Calculated properties

Tb2Ir2Pb (space group C2/c) by r2SCAN meta-GGA => volume 22.1 Å^3/atom
3R-WS2 (space group R3m) by r²SCAN+D4 => volume 18.2 Å^3/atom [lab value: volume = 17.74 Å³/atom (diffraction)]
SrMg2Ag (space group Cmcm) by r2SCAN meta-GGA => volume 27.1 Å^3/atom
BaMg2O3 (space group Immm), no spin by r2SCAN meta-GGA => volume 13.2 Å^3/atom
Zr10Ga3Bi3 (space group P-62m) by r2SCAN meta-GGA => volume 22.0 Å^3/atom
Ba24Mn7GaO40 (space group I-4m2) by r²SCAN+U => volume 17.3 Å^3/atom
HfW (space group Cmmm) by r2SCAN meta-GGA => volume 18.2 Å^3/atom
BaCu2O2 (space group I4_1/amd) by HSE06 hybrid DFT => volume 16.6 Å^3/atom [lab value: volume = 16.48 Å³/atom (diffraction)]
Y4Al2O (space group I4/mmm) by r²SCAN+rVV10 => volume 23.9 Å^3/atom
YTe3 (space group Cmcm) by rev-vdW-DF2 => volume 29.9 Å^3/atom
In6S7 (space group P2_1/m) by r2SCAN meta-GGA => volume 23.4 Å^3/atom [lab value: volume = 22.86 Å³/atom (diffraction)]
Nb2Mn3Al (space group P6_3/mmc) by r2SCAN meta-GGA => volume 14.8 Å^3/atom
Zr2Se (space group Pnnm) by r2SCAN meta-GGA => volume 20.3 Å^3/atom [lab value: volume = 19.91 Å³/atom (diffraction)]
HfCl (space group R-3m) by r²SCAN+rVV10 => volume 21.7 Å^3/atom
Ca2Hg (space group Pnma) by r2SCAN meta-GGA => volume 31.1 Å^3/atom
AcAu (space group Cmcm), no spin by r2SCAN meta-GGA => volume 30.6 Å^3/atom
TbNi2Ge2 (space group I4/mmm) by r2SCAN meta-GGA => volume 15.9 Å^3/atom
Ta2Ru3Pd3 (space group Pmmm) by r2SCAN meta-GGA => volume 14.8 Å^3/atom
SrAg2 (space group Imma) by DFT (PBEsol) => volume 24.5 Å^3/atom [lab value: volume = 25.57 Å³/atom (diffraction)]
YAg2Ga2Al7S16 (space group C2) by HSE06 hybrid DFT => volume 22.5 Å^3/atom
Sn5Te6 (space group R-3m) by r²SCAN+rVV10 => volume 32.0 Å^3/atom
Fe3InSn2 (space group P6/mmm) by r2SCAN meta-GGA => volume 18.1 Å^3/atom
LuPdAl (space group P-62m) by r2SCAN meta-GGA => volume 18.9 Å^3/atom
Sc4As3Te (space group Cmmm) by r²SCAN+rVV10 => volume 21.4 Å^3/atom
Ti4CuN2 (space group R-3m) by r2SCAN meta-GGA => volume 12.3 Å^3/atom
Cu2PS4 (space group I-4) by r2SCAN meta-GGA => volume 18.5 Å^3/atom
Hf24Si15Sb (space group Imm2) by r2SCAN meta-GGA => volume 18.2 Å^3/atom
Sr3CaSi2O8 (space group C2/c) by r2SCAN meta-GGA => volume 14.0 Å^3/atom
double perovskite Ba2ZnMoO6 by r2SCAN meta-GGA => volume 13.3 Å^3/atom
ErMn2O5 (space group Pbam) by HSE06 hybrid DFT => volume 10.7 Å^3/atom [lab value: volume = 10.78 Å³/atom (diffraction)]
Cd2P2O7 (space group P-1) by r2SCAN meta-GGA => volume 12.2 Å^3/atom [lab value: volume = 12.12 Å³/atom (292 K, diffraction)]
Sr2Zr7O16 (space group R-3) by r2SCAN meta-GGA => volume 12.8 Å^3/atom